| formula | space group | system | theory | remark | theoretical direct band gap [eV] | experimental value |
|---|---|---|---|---|---|---|
| Sc2AlN3 | P-3m1, #164 | +3% uniaxial deformation along [1-100], cell otherwise fixed | DFT-HSE06 | - | 3.065 | - |
| ordered PbS0.5Se0.5 | R-3m, #166 | at 2 GPa | DFT-HSE06 | - | 0.794 | PbS0.5Se0.5 (alloy, Fm-3m) at ambient pressure: band gap = 0.33 eV (300 K) |
| AsSbSTe2 | - | 2D slab | DFT-PBE | doubtful: the k-points may have missed a band edge, or a crossing of bands | 0.973 | - |
| GeSi5 | I-4m2, #119 | -0.5% biaxial strain parallel to (110) | GW (G0W0 from PBE) | - | 1.049 | - |
| h-boron nitride | P63/mmc, #194 | under biaxial strain of -3% in the (0001) plane, other dimensions fixed | HSE06@PBE | - | 5.148 | BN (hexagonal (h-BN), P63/mmc): smallest direct gap = 6.4 eV (film, 300 K, photocurrent spectroscopy) |
| Na2HgO2 | I4/mmm, #139 | under biaxial strain of +2.4% in the (001) plane, other dimensions fixed | GLLB-SC | - | 4.059 | - |
| calcium tungstate | I41/a, #88 | at 6 GPa | HSEsol | - | 5.626 | - |
| PZO | P4mm, #99 | - | DFT-PBEsol | - | 2.553 | - |
| Zn3S2Se | P3m1 | P3m1 order with 33% unlike pairs | DFT-r2SCAN | - | 2.161 | - |
| ordered MoS0.5Se0.5Te | P3m1, #156 | - | PBE0 | doubtful | 1.151 | - |
| ordered Hf0.25Zr0.75O2 | P-4m2, #115 | +2.25% biaxial strain parallel to (100) | DFT-PBE | - | 4.077 | - |
| GeSb2S4 | R3m | at 1.5 GPa | DFT-HSE06 | doubtful: the step to a band edge, which was taken from another method's bands, may not hold here | 0.192 | - |
| ordered Mg0.5Zn0.5O | C2, #5 | - | HSE06@PBE | - | 3.691 | Mg0.5Zn0.5O (alloy, P63mc): band gap = 4.5 eV (film) |
| ordered In0.5Ga0.5P0.5Sb0.5 | R3m, #160 | at 3 GPa | DFT-PBE | - | 0.219 | - |
| Y2OTe2 | P-6m2, #187 | - | DFT-HSE06 | - | 1.639 | - |
| tellurium dichloride | P42/mnm, #136 | - | r²SCAN+D3(BJ) | - | 1.112 | - |